Sr3ZrTi2O9 (space group P-3m1), lattice fixed to that of Ba3ZrTi2O9 by GGA-PBEsol → mean NN distance 2.145 Å, mean bond length between the Sr site and its 12 nearest neighbours 2.857 Å
C2Cl6Se (space group P2_1/m), at 3 gigapascals by DFT-LDA → calculated band gap E_g 1.18 eV
Pd4Cd5 (space group C2/m) by PET-MAD-S 1.6 (machine-learned potential) → cell volume per atom 17.4 Å^3/atom
EuIr2Sb2 (space group I4/mmm), on the lattice of EuNi2Sb2 by PBEsol+SOC → net magnetic moment μ 1.39 μB/atom
Ba2PtNiZn6 (space group Fm-3m) by SevenNet-l3i5 (machine-learned potential) → lowest q = 0 optical phonon frequency ν_opt (minus sign if imaginary) -55.61 cm^-1
Ca2AsH (space group P4/nmm), lattice fixed to that of Ca2SbH by LMBJ → calculated band gap E_g 1.48 eV
Pt2S2SeTe (space group P1), P1 ordered phase, 58% dissimilar pairs by DFT-LDA → density of electronic states g(E) within roughly 0.4 eV on either side of the Fermi level 0.279 states/eV per atom
SC16 gallium(III) arsenide by GFN1-xTB (tight binding) → cell volume per atom 22.1 Å^3/atom [observed: GaAs (F-43m): volume 22.59 Å³/atom (diffraction)]
LiZrCoSi (space group P-43m) by GGA-PBEsol → net magnetic moment μ 0.08 μB/atom
Sr2Ca2SiGe (space group Imma) by GLLB-SC → calculated direct band gap 1.416 eV
HfPtO4 (space group C2/m) by rev-vdW-DF2 → calculated band gap E_g 1.20 eV
RuNiAg2Al6 (space group Amm2) by AM05 (remark: doubtful: it includes the strain energy of another functional's geometry) → formation enthalpy -0.26 eV atom⁻¹